DFT results

Within HSE, GaLiCl4 (I-4, no. 82) (pressure: 1 GPa) (remark: doubtful: two programs disagree under PBEsol) is found to have a c-axis length of 10.21 Å, an average distance from each atom to its closest neighbor of 2.211 Å, a minimum distance from Ga to its nearest neighbors of 2.183 Å, a distance from gallium to the furthest atom in its first coordination sphere of 2.183 Å and a relative change in volume ΔV/V_0 of -13.61 %.
C2H6Cd (P21/c) was studied in HSE06+D3 (remark: doubtful: two programs disagree under rVV10), where its c-axis length equals 7.921 Å.
Within r²SCAN, In3Pd4 (R-3, no. 148) (ε_[1-100] = +0.75%, uniaxial) is found to have a c-axis length of 5.608 Å, a ρ of 10.65 g/cm^3, an average distance from each atom to its closest neighbor of 2.740 Å, a minimum distance from Pd to its nearest neighbors of 2.730 Å, a distance from palladium to the furthest atom in its first coordination sphere of 3.577 Å and an average lateral strain of -0.301 %.
C5H12Cl2N2Pd (P212121) (at 4.5 GPa) was studied in r2SCAN+rVV10 (remark: doubtful: two programs disagree under rVV10), where its c-axis length equals 11.51 Å. Experimentally, C5H12Cl2N2Pd (P212121) has a = 7.213, b = 10.595, c = 11.664 Å (150 K, diffraction, on the paper's own axes).